cubic perovskite barium lithium fluoride | PBEsol | unit cell dimension a: 3.970 Å | volumetric mass density: 5.342 g/cc | mean nearest-neighbor separation: 2.149 Å; vs experimental value: a = 3.996 Å (inverse cubic perovskite, X-ray powder diffraction), density 5.237 g/cm³ (single crystal, 293 K, X-ray density)
PbSi₄C₄Sn (space group P3m1), +2.4% biaxial strain in the (0001) plane | rev-vdW-DF2 | unit cell dimension a: 3.276 Å | c: 16.78 Å | volumetric mass density: 5.176 g/cc | mean nearest-neighbor separation: 2.013 Å | minimum first-shell distance around Sn: 2.104 Å | distance from Sn to its farthest first-shell neighbor: 2.220 Å
GeSiCSn (space group P3m1), +0.8% biaxial strain in the (0001) plane | PBE | unit cell dimension a: 3.797 Å | c: 12.37 Å | volumetric mass density: 4.976 g/cc | mean nearest-neighbor separation: 2.203 Å | minimum first-shell distance around C: 1.899 Å | distance from C to its farthest first-shell neighbor: 2.297 Å
InAl2 (space group I4/mmm), at 4 GPa | PBEsol | unit cell dimension a: 2.982 Å | c: 12.36 Å | volumetric mass density: 5.102 g/cc | mean nearest-neighbor separation: 2.837 Å | minimum first-shell distance around In: 2.982 Å | distance from In to its farthest first-shell neighbor: 3.043 Å
Fe₅CoSe₆ (space group P-3m1), -0.75% uniaxial strain along [11-20] | PBE | unit cell dimension a: 3.806 Å | c: 15.17 Å | volumetric mass density: 7.124 g/cc | mean nearest-neighbor separation: 2.485 Å | minimum first-shell distance around Se: 2.495 Å | distance from Se to its farthest first-shell neighbor: 2.593 Å
ordered Ge₀.₇₅Si₀.₂₅ (space group P3m1) | PBEsol | unit cell dimension a: 3.966 Å | c: 13.01 Å | volumetric mass density: 4.612 g/cc | mean nearest-neighbor separation: 2.422 Å
wurtzite indium monophosphide | PBE | unit cell dimension a: 4.206 Å | c: 6.901 Å | volumetric mass density: 4.580 g/cc | mean nearest-neighbor separation: 2.577 Å; vs experimental value: InP (F-43m): density 4.79 g/cm³ (theoretical density); InP (P63mc): a = 4.142, c = 6.801 Å (nanostructure, X-ray diffraction)
InV4AlO8 (space group C2/m) | PBE+U | unit cell dimension a: 10.59 Å | lattice parameter b: 6.035 Å | c: 10.68 Å | angle β between the conventional lattice vectors a and c: 110.6 deg